First-principles data

| crystal | symmetry | case | theory | remark | result | experimental value |
|---|---|---|---|---|---|---|
| hexagonal close-packed Mg | - | - | rVV10 | - | incompressibility 37 GPa | bulk modulus = 35.5 GPa |
| wurtz-stannite CdGeLi$_2$S$_4$ | - | - | BEEF-vdW | - | a-axis lattice constant 7.876 angstrom; unit cell dimension b 6.887 angstrom; unit-cell parameter c 6.474 angstrom | a = 7.737, b = 6.85, c = 6.369 Å (single crystal, 295 K, single-crystal X-ray diffraction, on the paper's own axes) |
| GeO$_3$Sr | Pm$\bar{3}$m | - | PBE0 | - | optical permittivity ε$_{opt}$ 3.96 | - |
| H$_3$LiO$_6$Se$_2$ | Pc | single point on the r2SCAN geometry | G0W0 from HSE06 | - | calculated lowest direct bandgap 7.78 eV | optical gap = 4.9 eV (single crystal, 298 K, approximate value, optical absorption edge) |
| brucite H$_2$MgO$_2$ | - | - | revPBE+D3 | without LO-TO splitting | maximum zone-center phonon frequency (no LO-TO splitting) 3745 cm-1 | highest zone-centre phonon = 3698 cm⁻¹ (brucite, A2u O-H stretch, IR-active) |
| α-PdSn$_2$ | - | - | r²SCAN+D3 | - | average volume per atom 21.4 A^3/atom | volume = 21.37 Å³/atom (diffraction) |
| Dy2O3 | Ia-3 | on the r2SCAN structure | an optimally tuned hybrid | 4f levels left out | calculated band gap 6.35 eV | band gap = 5.0 eV |
| sulvanite Cu$_3$S$_4$V | P$\bar{4}$3m | - | DFT-PBE | the highest of several | longitudinal-optical (LO) phonon frequency at the Brillouin zone center 443 cm-1 | - |
| spinel S$_4$Sc$_2$Zn | - | - | rVV10 | - | calculated band gap 0.55 eV | band gap = 2.07 eV (powder, diffuse reflectance) |
| C15 Mo$_2$Zr | - | - | r²SCAN+D4 | - | magnetic moment per atom 0.00 μ_B/atom | - |
| Mo$_3$O$_8$Zn$_2$ | P6$_3$mc | - | B3LYP | - | average volume per atom 11.3 A^3/atom | volume = 11.06 Å³/atom (293 K, diffraction) |
| covellite CuS | P6$_3$/mmc | - | RPBE | - | magnetic moment per atom 0.00 μ_B/atom | - |
| Nb3Au | Pm-3n | - | DFT-PBEsol | - | a-axis lattice constant 5.175 angstrom | a = 5.21 Å (A15) |
| antifluorite Mg$_2$Si | - | - | BEEF-vdW | - | isotropic shear modulus 47.7 GPa; polycrystalline Young's modulus E 109 GPa; isotropic Poisson's ratio 0.145; C$_{11}$ 114 GPa; C$_{12}$ 19.9 GPa; C$_{13}$ 19.9 GPa | shear modulus = 47.6 GPa (Voigt average from measured stiffnesses), Young's modulus = 120 GPa (antifluorite), Poisson's ratio = 0.18, C11 = 121 GPa, C12 = 22 GPa |
| Gd$_2$O$_3$ | Ia$\bar{3}$ | - | r²SCAN0 | - | average volume per atom 15.7 A^3/atom | volume = 15.80 Å³/atom (293 K, diffraction) |
| fluorite-type Cl$_2$Sr | - | - | PBE0 | - | isotropic shear modulus 14.4 GPa; polycrystalline Young's modulus E 38.2 GPa; isotropic Poisson's ratio 0.322; C$_{11}$ 70.9 GPa; C$_{12}$ 18.3 GPa; C$_{13}$ 18.3 GPa | shear modulus = 14.41 GPa (fluorite, 298 K, Hill average of single-crystal constants, Brillouin scattering elastic constants), Poisson's ratio = 0.313 (fluorite, single crystal, 300 K, isotropic Hill average from single-crystal elastic constants, ultrasonic pulse), C11 = 68 GPa (fluorite, single crystal, 300 K, ultrasonic), C12 = 16.4 GPa |
| Ti2GeC MAX phase | P63/mmc | - | optB88-vdW | - | C$_{33}$ 291 GPa; C$_{44}$ 115 GPa; C$_{66}$ 102 GPa | - |
| skutterudite As$_3$Ir | - | - | DFT-HSE06 | - | calculated lowest direct bandgap 0.83 eV | - |
| SSiZr | P4/nmm | - | revPBE+D3 | the same as without the splitting, since it is a metal in revPBE+D3 | frequency of the highest optical mode at Γ with LO–TO splitting 384 cm-1 | - |
| jadarite NaLiHSiB3O8 | - | - | DFT-r2SCAN | - | formation energy -2.51 eV per atom | - |
| OsAl2 | I4/mmm | - | HSE06, corrected for spin-orbit coupling | - | calculated band gap 1.04 eV | - |
| CsSmGeSe4 | P212121 | on the r2SCAN+rVV10 structure | G0W0 from PBE | 4f levels left out | calculated lowest direct bandgap 3.04 eV | band gap = 2.2 eV (orthorhombic) |
| Ag$_2$I$_4$MoO$_{14}$ | C2/c | - | vdW-DF3-opt2 | - | average volume per atom 14.3 A^3/atom | volume = 14.80 Å³/atom (293 K, diffraction) |
| CsCl-type GdRh | - | - | HSEsol | - | a-axis lattice constant 3.418 angstrom | a = 3.443 Å (CsCl type) |